Computed values

compound; symmetry; case; measured; method; remark; result
A15 Zr₃Sn; Pm3̄n; neutral tin vacancy, 32-atom supercell; -; r2SCAN+rVV10; -; density of states N(E) averaged over approximately EF ± 0.4 eV 1.181 states/eV per atom
HfZrNb₂O₈; I4̄2m; -; -; RPBE; doubtful; density of states N(E) averaged over approximately EF ± 0.4 eV 0.519 states/eV per atom
HfZr5; P6/mmm; -; -; PBE; -; density of states N(E) averaged over approximately EF ± 0.4 eV 0.948 states/eV per atom
ThCr2Si2-type BaRh₂As₂; -; -; -; PBE; -; density of states N(E) averaged over approximately EF ± 0.4 eV 0.680 states/eV per atom
cubic LaTiO3; Pm-3m; -; -; PBEsol; -; density of states N(E) averaged over approximately EF ± 0.4 eV 0.361 states/eV per atom
bcc indium metal; -; -; -; PBEsol; doubtful; density of states N(E) averaged over approximately EF ± 0.4 eV 0.537 states/eV per atom
ordered Hf₀.₂₅Zr₀.₇₅C; Pm3̄m; titanium substitutional on zirconium, 1-in-12 replacement; -; r2SCAN; -; density of states N(E) averaged over approximately EF ± 0.4 eV 0.133 states/eV per atom
SrFeO2; P4/mmm; -; ordered moment = 3.6 μB (for Fe, 10 K, neutron powder diffraction); r2SCAN; -; "density of states N(E) averaged over approximately EF ± 0.4 eV 0.287 states/eV per atom; spin polarisation of the electronic states near the Fermi level -64.47 %; maximum atom-resolved spin moment 3.299 μB"
Zr₆CN₅; P2/m; phosphorus substitutional on nitrogen (site 3 of 3), 1-in-10 replacement; -; r2SCAN; -; density of states N(E) averaged over approximately EF ± 0.4 eV 0.304 states/eV per atom
CoNi₃Al₄; Im3̄m; -; -; PBEsol; -; "density of states N(E) averaged over approximately EF ± 0.4 eV 0.529 states/eV per atom; spin polarisation of the electronic states near the Fermi level -9.78 %; maximum atom-resolved spin moment 0.520 μB"
Ti4Si3Ge; Cmmm; Sc substituting for Ti (site 1 of 2), 6.25% Sc; -; PBE; -; density of states N(E) averaged over approximately EF ± 0.4 eV 0.656 states/eV per atom
Hf6C5N; C2/m; Zr substituting for Hf (next to 5 C and 1 N), 16.7% Zr; -; PBEsol; -; density of states N(E) averaged over approximately EF ± 0.4 eV 0.151 states/eV per atom
CoPtNi; P3m1; Pd substituting for Ni, 25% Pd; -; WC; -; "density of states N(E) averaged over approximately EF ± 0.4 eV 1.122 states/eV per atom; spin polarisation of the electronic states near the Fermi level -64.91 %; M_tot per cell 10.82 μB; maximum atom-resolved spin moment 1.845 μB"
copper thiochromite; I4₁/amd; -; -; vdW-DF-C09; -; "density of states N(E) averaged over approximately EF ± 0.4 eV 0.396 states/eV per atom; spin polarisation of the electronic states near the Fermi level 79.88 %; maximum atom-resolved spin moment 2.563 μB"
Hf₄BNO₂; P2/m; -; -; PBE; -; density of states N(E) averaged over approximately EF ± 0.4 eV 0.290 states/eV per atom
columbium carbide; I4/mmm; neutral carbon vacancy, +1.6% biaxial strain in the (001) plane, 32-atom supercell; -; PBE; -; density of states N(E) averaged over approximately EF ± 0.4 eV 0.377 states/eV per atom
TiTaNb₂C₂; P3m1; vanadium substitutional on tantalum, 1-in-4 replacement; -; PBEsol; -; density of states N(E) averaged over approximately EF ± 0.4 eV 0.615 states/eV per atom
vanadium(III) oxide bromide; -; chlorine substitutional on oxygen in a sheet, with 25% chlorine; -; PBE; -; "density of states N(E) averaged over approximately EF ± 0.4 eV 0.595 states/eV per atom; spin polarisation of the electronic states near the Fermi level 99.01 %; M_tot per cell 9 μB; maximum atom-resolved spin moment 2.336 μB"
C15 ZrZn2; Fd-3m; neutral Zn-on-Zr antisite, 24-atom cell; -; r2SCAN; -; density of states N(E) averaged over approximately EF ± 0.4 eV 0.728 states/eV per atom
wolfram; -; substitutional hafnium dopant, 1-in-32 replacement; -; PBE; -; density of states N(E) averaged over approximately EF ± 0.4 eV 0.439 states/eV per atom
PbSiGe₂; P4̄m2; -; -; PBEsol; -; density of states N(E) averaged over approximately EF ± 0.4 eV 0.129 states/eV per atom
LaRh₃B₂; P6/mmm; neutral boron vacancy, 36-atom supercell; -; PBEsol; -; density of states N(E) averaged over approximately EF ± 0.4 eV 0.461 states/eV per atom
metallic silver; -; -; shear modulus = 30.3 GPa (fcc), Young's modulus = 75.8 GPa (fcc), C11 = 119 GPa (single crystal), C12 = 89.7 GPa (single crystal, 293 K, isothermal), C44 = 46.1 GPa (A1, single crystal, 298 K, adiabatic); PBE; -; "density of states N(E) averaged over approximately EF ± 0.4 eV 0.290 states/eV per atom; Hill-averaged shear modulus GH 27.97 GPa; Young's modulus (Voigt–Reuss–Hill average) 76.14 GPa; single-crystal elastic constant C11 111.6 GPa; single-crystal elastic constant C12 81.17 GPa; single-crystal elastic constant C44 42.02 GPa"
CdZn₁₁; Pmm2; neutral oxygen interstitial defect, 24-atom supercell; -; PBE; -; density of states N(E) averaged over approximately EF ± 0.4 eV 0.258 states/eV per atom
cubic tin monophosphide; -; -; -; LDA; -; density of states N(E) averaged over approximately EF ± 0.4 eV 0.354 states/eV per atom
NaBaIn₂GaP₄; P4̄2m; -; -; rSCAN; doubtful; density of states N(E) averaged over approximately EF ± 0.4 eV 0.061 states/eV per atom
Au₄In₃Sn; Pmm2; -; -; PBE; -; density of states N(E) averaged over approximately EF ± 0.4 eV 0.336 states/eV per atom
rock-salt LuS; Fm-3m; Zr substituting for Lu, 1 in 16; -; PBEsol; -; density of states N(E) averaged over approximately EF ± 0.4 eV 0.393 states/eV per atom
Fe₉CoPt₂; P2/m; neutral platinum-on-iron antisite defect (site 3 of 6), 24-atom supercell; -; r2SCAN; -; "density of states N(E) averaged over approximately EF ± 0.4 eV 0.641 states/eV per atom; spin polarisation of the electronic states near the Fermi level -58.98 %; M_tot per cell 56.5 μB; maximum atom-resolved spin moment 3.125 μB"
Lu2FeAl3; R-3m; -; -; PBE; -; "density of states N(E) averaged over approximately EF ± 0.4 eV 0.795 states/eV per atom; spin polarisation of the electronic states near the Fermi level -20.13 %; maximum atom-resolved spin moment 2.052 μB"
ordered Hf₀.₅Ti₀.₅W₂; F4̄3m; -; -; AM05; -; density of states N(E) averaged over approximately EF ± 0.4 eV 0.488 states/eV per atom
ordered PtGe₀.₅Si₀.₅; Pmn2₁; -; -; LAK; -; density of states N(E) averaged over approximately EF ± 0.4 eV 0.225 states/eV per atom